DFT results

- Mo2N in I41/amd, -1.2% biaxial strain in the (001) plane: DFT (LDA) D(E) averaged from about 0.2 eV below to about 0.2 eV above E_F 0.662 states/eV per atom
- natrite (Na₂CO₃): HSE06@PBE computed band gap E_g 5.91 eV
- HfZrCN in P2/m, P2/m order with 67% unlike pairs: DFT (PBEsol) cell volume per atom 12.0 A^3/atom
- ZnSn₃O₄ in P4mm, No. 99: DFT (PBEsol) computed band gap E_g 1.04 eV
- InBP₂ in R3m, No. 160, (0001) plane strained biaxially by -1.2%: DFT (PBE) a-axis length 3.637 angstrom, c-axis lattice parameter 19.01 angstrom, crystal density 4.290 g/cm^3, average nearest-neighbor distance 2.129 angstrom, shortest bond length from P to its first coordination sphere 1.943 angstrom, d_max from P to its first coordination shell 2.185 angstrom
- ordered Sn₁.₅Ge₁.₅N₄ in R3, No. 146: PET-OMat-S+D3(BJ) (machine-learned potential) G_VRH 52.70 GPa, polycrystalline Young's modulus (Hill) 137.9 GPa, elastic modulus C11 201.2 GPa, elastic modulus C12 74.02 GPa, elastic modulus C13 67.92 GPa, elastic modulus C33 265.4 GPa
- Zr2WVO8 in Cmmm, -1.5% biaxial strain in the (001) plane, other dimensions held: DFT (r2SCAN) D(E) averaged from about 0.4 eV below to about 0.4 eV above E_F 0.311 states/eV per atom, spin polarization ratio near the Fermi energy 71.50 %, maximum local spin moment 1.857 μB, strain-induced change in total energy 7.775 meV/atom, ⟨σ_∥⟩ (tension positive) -6.985 GPa
- LiInPBr in R3m, No. 160: PBE+D3(BJ) (remark: doubtful) hole effective mass m_h* harmonically averaged over directions 0.350 mₑ
- VTa₂N₃ in P-6m2, No. 187: rSCAN cell volume per atom 10.1 A^3/atom
- WNb₃Se₇Te in P3m1, No. 156, (0001) plane strained biaxially by -0.75%: PBE+D3(BJ) cell volume per atom 21.1 A^3/atom
- δ-WN in P-6m2: DFT (r2SCAN) cell volume per atom 10.2 A^3/atom [experiment: volume = 10.23 Å³/atom (diffraction)]
- SrAg4PSb in R3m: DFT (PBEsol) cell volume per atom 20.8 A^3/atom
- GaAlO₃ in R3c, No. 161, under 2.5 GPa: HSE06@PBE computed band gap E_g 5.83 eV [experiment: GaAlO3 (alloy, R-3c): band gap = 6.45 eV (film, XPS energy-loss onset)]
- Zr₃S₂Se₄ in C2/m, No. 12: PBE+D3(BJ) compression modulus 37 GPa
- HfNbTi2O8 in Cmmm: SevenNet-l3i5 (machine-learned potential) compression modulus 204 GPa
- Au in Fm-3m: revTPSS cell volume per atom 17.0 A^3/atom [experiment: volume = 16.96 Å³/atom (diffraction)]
- Mg₄PbSiO₈ in F-43m, No. 216: DFT (PBEsol) (remark: doubtful) hole effective mass m_h* harmonically averaged over directions 3.402 mₑ
- CsNaClI in R3m: DFT (PBE) effective mass of electrons 0.37 mₑ
- InGa₂AlO₆ in Cm, No. 8: DFT (PBEsol) (remark: doubtful) hole effective mass m_h* harmonically averaged over directions 1.905 mₑ
- AgNiAsBr in R3m, No. 160, under 3 GPa: DFT (PBE) D(E) averaged from about 0.2 eV below to about 0.2 eV above E_F 0.630 states/eV per atom, average electron speed at the Fermi level 3.390 10⁵ m/s
- ordered Ge₀.₅Si₂.₅N₄ in Pm, No. 6, +2% axial strain in the [010] direction: HSE06@PBE computed band gap E_g 5.11 eV
- RbScF4 in P4/mbm: PET-MAD-S 1.6 (machine-learned potential) (remark: without LO-TO splitting) highest-frequency Γ mode without LO–TO splitting 596 cm-1
- In2S3 in R-3m, +0.75% biaxial strain in the (0001) plane: PET-OMat-S+D3(BJ) (machine-learned potential) strain-induced change in total energy 1.039 meV/atom, ⟨σ_∥⟩ (tension positive) 0.992 GPa
- CoPdSi₂ in P4/mmm, No. 123: DFT (PBE) D(E) averaged from about 0.2 eV below to about 0.2 eV above E_F 0.642 states/eV per atom, average electron speed at the Fermi level 4.339 10⁵ m/s